[HSEsol] Co3Pt3Ni2 in Fmmm (remark: doubtful: the cell and its end members may not have kept one structure): E_mix (ref. Co3Ni and Pt3Ni, both Pm-3m) = -222.6 meV/atom
[r2SCANh] alpha-V2O5 in Pmmn: calculated Eg (direct) = 3.362 eV [lab value: smallest direct gap 2.3 eV (powder, diffuse reflectance)]
[DFT (PBEsol)] Sc2H2O2SeS in Pm: V/N = 14.8 Å³ per atom
[HSE06+D3(BJ)] As2S3 in Pmn2_1: calculated Eg (direct) = 2.991 eV [lab value: As2S3 (phase not stated): smallest direct gap 2.8 eV (single crystal, absorption)]
[HSE06 hybrid DFT] CsPbInCl6 in P312 (remark: doubtful: two programs disagree under PBEsol): c lattice constant = 7.541 angstrom
[r2SCAN meta-GGA] Ga2AlN2P in P3m1, -1% biaxial strain in the (11-20) plane: density of states N(E) averaged over approximately EF ± 0.2 eV = 0.052 states/eV per atom, ħω_p (directional average) = 1.562 eV, product of resistivity and electron mean free path, averaged over directions = 100.4 10⁻¹⁶ Ω m², strain energy Es = 2.648 meV/atom, mean in-plane stress (negative in compression) = -3.139 GPa
[r2SCANh] orthorhombic MgSiN2 in Pna2_1: calculated Eg (direct) = 5.937 eV [lab value: MgSiN2 (Pna21): smallest direct gap 6.35 eV (film, optical transmittance)]
[r2SCAN meta-GGA] Ga5AlN6 in Cmmm, +2% biaxial strain in the (001) plane, other dimensions held: static dielectric constant ε0 = 75.7
[r2SCAN meta-GGA] B4P2AsSb in Amm2, at 2.5 GPa: min. optical phonon freq. at Γ (imag. as negative) = 119.7 cm-1, directionally averaged lattice thermal conductivity κL at 300 K = 206.7 W/m-K, orientation-averaged phonon thermal conductivity at 300 K for isotopically pure material = 244.2 W/m-K
[r2SCAN meta-GGA] Ni2PdSn in P4/mmm (remark: doubtful: the cell and its end members may not have kept one structure): E_mix (ref. Pd3Sn and Ni3Sn, both Pm-3m) = 42.20 meV/atom
[DFT (PBEsol)] Ga2SiSe in I-42d, +1% biaxial strain in the (100) plane (remark: without LO-TO splitting): highest optical phonon frequency at Γ = 399 cm-1
[DFT-LDA] TaMoSiC3 in P3m1: density of states N(E) averaged over approximately EF ± 0.2 eV = 0.530 states/eV per atom
[DFT-LDA] Hf2Cu3Ga in R-3m: total magnetic moment per atom = 0.00 μ_B/atom
[WC] K2HgSe in Fm-3m: V/N = 30.1 Å³ per atom
[r2SCAN meta-GGA] ScIn2GaO6 in P-6m2: unit-cell edge length a = 3.389 angstrom, c lattice constant = 12.23 angstrom, D_calc = 6.012 g/cm^3, average nearest-neighbour interatomic distance = 2.032 angstrom
[HSE06 hybrid DFT] Ba2AlBiO6 in Fm-3m: conduction-band effective mass = 0.18 m_0
[r2SCAN+rVV10] BeCd3Se2Te2 in Pmm2: calculated Eg (direct) = 1.136 eV
[PBE0] CuSi2P3 in Imm2, at 6 GPa: calculated Eg (direct) = 0.895 eV
[r2SCAN meta-GGA] NbIrPb in F-43m: calculated band gap Eg = 0.96 eV
[DFT-LDA] ReB2-type RuB2 in P6_3/mmc: density of states N(E) averaged over approximately EF ± 0.2 eV = 0.354 states/eV per atom
[PBEsol+DMFT] NiAg4Sn in C2/m, on the lattice of PdAg4Sn: max. long-lived d moment (PM state) = 0.266 μ_B, largest instantaneous d-shell magnetic moment = 0.976 μ_B, mass enhancement m*/m = 1.531
[HSE06+D3(BJ)] SrCdAsI in R-3m, +2% biaxial strain in the (0001) plane: min. optical phonon freq. at Γ (imag. as negative) = 31.66 cm-1
[PET-OMat-S (machine-learned potential)] Al2AsSb in C222: Voigt–Reuss–Hill shear modulus = 33.70 GPa, VRH Young's modulus = 84.56 GPa, Poisson's ratio (Voigt–Reuss–Hill average) = 0.255, Vickers hardness predicted by an empirical model = 5.088 GPa, polycrystalline longitudinal sound velocity = 5.123 km s⁻¹, speed of sound (shear waves, polycrystal) = 2.939 km s⁻¹
[HSE06 hybrid DFT] ScGe in Cmcm, +3% shear strain between [001] and [100]: calculated band gap Eg = 0.00 eV